Calculated properties

r2SCAN meta-GGA run on Sc3Os2Al (#123) finished: magnetization M = 0.00 μ_B/atom
HSE06 hybrid DFT run on KMoO3 (#221) finished: largest local moment = 0.07 μ_B, net magnetization = 0.03 T
r2SCAN meta-GGA run on HoNiGe (Pnma) finished: V/N = 17.3 Å3/atom
r2SCAN meta-GGA run on Sr2GdPd4As4 (#47) finished: largest local moment = 7.07 μ_B, net magnetization = 0.36 T, absolute spin polarisation at the Fermi level = 12 %, energetic preference for ferromagnetism over the lowest-lying alternative ordering = 1 meV per magnetic atom
r2SCAN+rVV10 run on Li2Mn(NH2)N (#113) finished: magnetization M = 0.00 μ_B/atom
r2SCAN meta-GGA run on Ni6GeS2 (I4mm) finished: formation enthalpy = -0.31 eV/atom
r2SCAN meta-GGA run on Tl3NbSe4 (#217) finished: magnetization M = 0.00 μ_B/atom
r2SCANh run on SrZnOSe (#186) finished: magnetization M = 0.00 μ_B/atom
GGA-PBE run on sodium orthothiosilicate (#137) finished: formation enthalpy = -1.09 eV/atom
r2SCAN+D4 run on GaBr3 (I222) finished: ε(0) = 4.9
r2SCAN meta-GGA run on Ni9H (#164) finished: V/N = 9.7 Å3/atom
r2SCAN+D4 run on As2Te (#13) finished: theoretical density = 5.04 g/cm³, decomposition energy ΔE_d (compound minus competing phases) = 57 meV per atom
GGA-PBE run on Cr3Si-type Mo3Os finished: formation enthalpy = 0.01 eV/atom
r2SCAN+U run on LiGe2VO6 (C2/c) finished: V/N = 10.8 Å3/atom [expt.: LiGe2VO6 (P21/c): volume = 11.04 Å³/atom (diffraction)]
r2SCAN+rVV10 run on Mg2GeO3(TeO3) (#148) finished: magnetization M = 0.00 μ_B/atom
r2SCAN meta-GGA run on lithium hexafluorotantalate (#148) finished: theoretical density = 4.71 g/cm³, decomposition energy ΔE_d (compound minus competing phases) = -75 meV per atom, cohesion energy = 5.34 eV/atom
GGA-PBE run on Lu2Ni7 (#166) finished: V/N = 13.8 Å3/atom
r2SCAN+U+rVV10 run on potassium hexachloromolybdate(IV) (#87) finished: theoretical density = 2.75 g/cm³, decomposition energy ΔE_d (compound minus competing phases) = -47 meV per atom
GGA-PBE run on CsRbCl2 (Fm-3m) finished: formation enthalpy = -1.94 eV/atom
r2SCAN meta-GGA run on Rb3GdF6 (P21/c) finished: theoretical density = 4.13 g/cm³, cohesion energy = 4.67 eV/atom
GGA-PBE run on K2NpO4 (#139) finished: largest local moment = 0.91 μ_B, net magnetization = 0.00 T, energetic preference for ferromagnetism over the lowest-lying alternative ordering = -6 meV per magnetic atom
r2SCAN+U run on GaAl2CrO6 (#8) finished: magnetization M = 0.00 μ_B/atom
r2SCAN+U+rVV10 run on Li7V2O2Cl9 (#12) (remark: the magnetic order is undecided) finished: magnetization M = 0.20 μ_B/atom
r2SCAN meta-GGA run on RbNaAu5 (#166) finished: formation enthalpy = -0.22 eV/atom
GGA-PBE run on thulium oxyiodide (#129) finished: theoretical density = 6.63 g/cm³, decomposition energy ΔE_d (compound minus competing phases) = -80 meV per atom
rev-vdW-DF2 run on AsOCl3 (#11) finished: theoretical density = 2.21 g/cm³
r2SCAN meta-GGA run on U2Si (#63) finished: V/N = 19.9 Å3/atom
r2SCAN meta-GGA run on CsCo2As2 (#139) finished: theoretical density = 6.20 g/cm³, cohesion energy = 3.55 eV/atom, density of states at the Fermi level = 0.355 per eV per atom
r2SCAN meta-GGA run on Au4In3Sn5 (#115) finished: formation enthalpy = -0.15 eV/atom
HSE06 hybrid DFT run on CuMgMn3Ti3O12 (#1) finished: electronic band gap at the HSE06 level = 0.91 eV
r2SCAN meta-GGA run on Ti2ReCu2 (#139) finished: formation enthalpy = -0.33 eV/atom
r2SCAN meta-GGA run on PbNiF8 (#148) finished: formation enthalpy = -1.76 eV/atom